Calculated properties

HfZrO4 (P21/c), (010) surface, 7.3 Å film
functional: DFT (PBEsol)
theoretical smallest direct gap: 3.696 eV

Sc5AlN6 (C2/m)
functional: DFT (PBE)
shortest distance between two atoms: 2.150 Å

TiFeCl6 (R3)
functional: r2SCAN+rVV10
largest spin moment on one atom: 3.673 μB

MgZnF4 (Cmmm), (100) surface, 6.7 Å film
functional: DFT (PBE)
ionization energy: 9.16 eV

L21 MnCo2Si
functional: vdW-DF2
net moment: 1.25 μB/atom
measured: saturation moment per atom = 1.25 μB (L2_1 Heusler)

Hg3AsSe3SI (P63mc), sheet, 2 layers
functional: r2SCAN+D3(BJ)
mean electron mass: 0.27 m_e

WGeSi(110) surface (I4mm), 4.6 Å film
functional: DFT (PBEsol)
work function: 4.56 eV

ZrPI, neutral Zr vacancy in a sheet, 36-atom cell, from the pure elements
functional: DFT (PBEsol)
defect formation energy: 4.41 eV

Au2AgSn (Cmcm)
functional: r2SCAN meta-GGA
remark: doubtful: it includes the strain energy of another functional's geometry
energy of formation: -0.04 eV/atom

Mo3Al8 (C2/m)
functional: DFT (PBEsol)
density of states within about 0.4 eV of the Fermi level: 0.199 states/eV per atom

InAlPSb (R3m), neutral vacancy on the P sublattice (V_{P}), 28-atom cell
functional: DFT (PBE)
remark: doubtful
net spin moment of the cell: 0.234 μB
largest spin moment on one atom: 0.018 μB

Cd2Zn3Se3Te2 (Cm), S-for-Se substitution (S_{Se}) (next to 4 Zn), 1 in 9
functional: DFT (PBE)
remark: doubtful: it includes the strain energy of another functional's geometry
substitution energy: 0.05 eV

BiSbTe3, sheet
functional: DFT (PBE)
remark: doubtful
ionization energy: 5.01 eV

PbBi2Se4 (R-3m)
functional: HSE06 hybrid DFT
theoretical smallest direct gap: 0.794 eV
measured: band gap = 0.32 eV

simple cubic germanium(001) surface, 10.8 Å film
functional: DFT-LDA
work function: 4.34 eV
measured: Ge (diamond, Fd-3m): work function = 4.7 eV ((001) face, UPS)

LiInO2 (I41/amd), Mn substituting for Li, 1 in 8
functional: optB88-vdW
remark: doubtful: it includes the strain energy of another functional's geometry
substitution energy: 2.37 eV